tetragonal Pb2Se3Sn2Te (space group P4/mmm, No. 123) / DFT (LDA) / V/N: 27.8 Å3/atom
rhombohedral BaO2Sn (space group R3m, No. 160) / DFT (PBE) (remark: doubtful) / V/N: 21.9 Å3/atom
zinc-blende FeN (space group F-43m) / DFT (PBE) / V/N: 9.5 Å3/atom [experiment: volume = 9.99 Å³/atom (diffraction)]
CdS (space group P63/mmc) / DFT (PBEsol) / V/N: 20.0 Å3/atom [experiment: CdS (F-43m): volume = 24.81 Å³/atom (diffraction)]
orthorhombic PbSiZr2 (space group Pmn21, No. 31) / DFT (PBE) / V/N: 21.5 Å3/atom
Cd2Zn6S6TeSe (space group Pm), +1% biaxial strain in the (100) plane / PET-OMAD-S (machine-learned potential) / V/N: 22.3 Å3/atom
LaPd3B (space group Pm-3m), at 4 GPa / DFT (PBEsol) / V/N: 16.0 Å3/atom [experiment: LaPd3B (Pm-3m) at ambient pressure: volume = 15.13 Å³/atom (diffraction)]
tetragonal HfO6Sr2Ti (space group P4/mmm, No. 123) / DFT (PBEsol) / V/N: 12.8 Å3/atom
orthorhombic MgGeN2 (space group Pna21), -1.5% biaxial strain in the (001) plane / PBEsol+D3 / V/N: 11.6 Å3/atom
GeTi2O6 (space group C2) / DFT (PBEsol) (remark: doubtful) / V/N: 17.1 Å3/atom
hexagonal LuPtSn (space group P-62m, No. 189), +3% equibiaxial strain in (0001) / DFT (r2SCAN) / V/N: 21.2 Å3/atom
cubic Ca2PS6Sb (space group Fm-3m, No. 225) / DFT (PBE) / V/N: 22.4 Å3/atom
simple cubic tin / DFT (r2SCAN) / V/N: 28.6 Å3/atom [experiment: Sn (I41/amd): volume = 27.06 Å³/atom (298 K, diffraction)]
rhombohedral Hf2MgO6Zn (space group R3, No. 146) / DFT (r2SCAN) / V/N: 11.5 Å3/atom
orthorhombic HfO8Ti3 (space group C222, No. 21), under uniaxial strain of +0.75% in the [100] direction / DFT (LDA) / V/N: 11.7 Å3/atom
tetragonal CoPb2Se4Zn (space group P4/mmm, No. 123) / DFT (PBEsol) / V/N: 27.5 Å3/atom
ZnSnPbCl6 (space group P312) / DFT (PBEsol) / V/N: 26.0 Å3/atom
BaZrCo2Zn8 (space group P-6m2), no spin / DFT (PBE) / V/N: 16.7 Å3/atom
α-PbO (space group P4/nmm), +0.75% biaxial strain in the (001) plane / rev-vdW-DF2 / V/N: 20.5 Å3/atom [experiment: unstrained PbO (P4/nmm): volume = 19.64 Å³/atom (2 K, diffraction)]
tetragonal AgPt2Zn (space group P4/mmm, No. 123), -1% equibiaxial strain in (001) / DFT (PBE) / V/N: 15.6 Å3/atom
rhombohedral C4Ge3PbSi6 (space group R3m, No. 160) / MACE-MPA-0 (machine-learned potential) (remark: doubtful: it relaxed to a cell whose proportions differ from the given one's by over 8%) / V/N: 15.3 Å3/atom
orthorhombic HgO2Zn (space group Cmmm, No. 65), under uniaxial strain of +3.6% in the [100] direction / DFT (LDA) / V/N: 14.8 Å3/atom
hexagonal GeSn (space group P63mc, No. 186) / PET-MAD-S 1.6 (machine-learned potential) / V/N: 29.1 Å3/atom
trigonal AlAuGaP3 (space group P3m1, No. 156) / DFT (PBEsol) / V/N: 20.3 Å3/atom
Co5Ag2Cu (space group P3m1), -2.25% biaxial strain in the (0001) plane / EAM (force field) / V/N: 12.6 Å3/atom
rhombohedral MoSTe (space group R3m, No. 160), under 2 GPa / PBE+D3(BJ) / V/N: 19.5 Å3/atom
monoclinic CO4Sn (space group Cc, No. 9) / DFT (PBE) / V/N: 13.4 Å3/atom
trigonal cesium hexafluorotitanate (Cs2TiF6) (space group P-3m1, No. 164), under uniaxial strain of +2.4% in the [1-100] direction / DFT (LDA) / V/N: 16.8 Å3/atom [experiment: unstrained Cs2TiF6 (P-3m1): volume = 18.59 Å³/atom (295 K, diffraction)]
berlinite (aluminum phosphate) / PET-OMat-S (machine-learned potential) / V/N: 13.7 Å3/atom [experiment: volume = 12.89 Å³/atom (diffraction)]
rutile niobium dioxide, under 4 GPa / DFT (PBEsol) / V/N: 11.5 Å3/atom [experiment: NbO2 (I41/a) at ambient pressure: volume = 11.71 Å³/atom (diffraction)]
rhombohedral InN2Sc (space group R-3m, No. 166), +1.6% equibiaxial strain in (0001) / PW91 / V/N: 12.7 Å3/atom
tetragonal Si3TiV4 (space group I4/mcm, No. 140) / MACE-MPA-0 (machine-learned potential) / V/N: 13.4 Å3/atom